Computed values

Sr$_5$Bi$_2$O$_2$ (strontium bismuth oxide) (P4/mmm, no. 123) was studied in HSE06, where its computed E$_g$^dir equals 1.19 eV, its density equals 5.67 g/cm³ and its energy relative to competing phases equals 53 meV per atom.
ferroelectric LiNbO3 (R3c) was studied in HSE06, where its computed E$_g$^dir equals 5.10 eV. When it is measured, the smallest direct gap is 4.12 eV (optical absorption).
Within HSE06, KInBr4 (Pnna) is found to have a computed E$_g$^dir of 4.20 eV, a density of 3.39 g/cm³ and an energy relative to competing phases of -34 meV per atom.
RbCuO2 (Cmcm) was studied in r²SCANh, where its computed E$_g$^dir equals 2.88 eV, its computed E$_{gap}$ with SO coupling equals 2.45 eV, its density equals 3.90 g/cm³ and its energy relative to competing phases equals -54 meV per atom.
Within HSE06, CrSb$_2$S$_4$Br (C2/m, no. 12) is found to have a computed E$_g$^dir of 1.77 eV and a computed E$_{gap}$ with SO coupling of 1.74 eV.
Within HSE06, Cs$_2$TeOF$_4$ (Cmcm, no. 63) is found to have a computed E$_g$^dir of 6.74 eV.
BaAu$_2$S$_2$ (barium gold sulfide) (I4$_1$/amd, no. 141) was studied in HSE06, where its computed E$_g$^dir equals 2.59 eV, its density equals 7.20 g/cm³ and its energy relative to competing phases equals -56 meV per atom. Experiment gives it an optical gap of 2.49 eV (at an unstated temperature).
alpha-PbO2-type titanium(IV) oxide was studied in HSE06, where its computed E$_g$^dir equals 4.25 eV. Experimentally, TiO2 (anatase, I41/amd) has a smallest direct gap of 3.5 eV.